Simulation summary

Crystal	Space group	Method	Remark	net magnetic moment μ [μ_B/atom]	experiment
hexagonal SrAgSb	No. 194	r²SCAN	-	0.0	-
tetragonal Sr3Bi4I2	No. 139	r2SCAN+rVV10	-	0.0	-
orthorhombic SnP2Se6	No. 43	r2SCAN+rVV10	-	0.0	-
monoclinic BaP4S	No. 11	r²SCAN	-	0.0	-
rhombohedral MgSnS3	No. 148	r2SCAN+rVV10	-	0.0	-
hexagonal Y3Zr2Sn3Si	No. 193	r²SCAN	-	0.0	-
rhombohedral PbMg(CO3)2	No. 148	rev-vdW-DF2	-	0.0	-
orthorhombic Sn(NH2)2	No. 36	r2SCAN+rVV10	-	0.0	-
Mg6V4As2O21	C2	r²SCAN	-	0.0	-
orthorhombic ZnGeAsP	No. 24	HSE06	-	0.0	-
rhombohedral CdTi(BO3)2	No. 148	r2SCAN+rVV10	-	0.0	-
monoclinic Ge2ICl3	No. 11	r2SCAN+rVV10	-	0.0	-
orthorhombic LiBF4	No. 63	r2SCAN+rVV10	-	0.0	-
RbTlBi2S4	R-3m	r²SCAN	-	0.0	-
monoclinic ScCO3(OH)	No. 12	r2SCAN+D4	-	0.0	-
InS	Pnnm	HSE06	-	0.0	-
trigonal Zr2In2Pb5C	No. 164	r²SCAN	-	0.0	-
LiIn2P2	R-3m	r2SCAN+rVV10	-	0.0	-
KTi3NbO9	Pmn21	r²SCAN	-	0.0	-
stannite Cu2MnSnS4	-	r2SCAN+rVV10	-	0.0	saturation moment per atom 0.5875 μB (in a saturating field, 1.4 K, vibrating-sample magnetometry)
orthorhombic Sr2Mg3Ga5	No. 21	r²SCAN	-	0.0	-
hexagonal RhH2	No. 186	r²SCAN	-	0.0	-
cubic Cs2InGaBr6	No. 225	r2SCAN+rVV10	-	0.0	-
triclinic Dy3BiGe3S12	No. 1	r²SCAN	4f moments left out	0.0	-
tetragonal LiDyPb2	No. 123	PBEsol	4f moments left out	0.0	-
LiGeCl3	R3c	r²SCAN	-	0.0	-
rhombohedral Ba2AcPaO6	No. 148	r2SCAN+rVV10	-	0.0	-
NaCaTi2VSiO10	C2	r²SCAN	-	0.0	-
hexagonal Ti3Mo2Si3B	No. 193	r²SCAN	-	0.0	-
hexagonal AcBr2F	No. 194	r2SCAN+rVV10	-	0.0	-
Ba2PbSbO6	Fm-3m	r²SCAN	-	0.0	-
rhombohedral Nd2CoAlO6	No. 148	r2SCAN+U	4f moments left out	0.0	-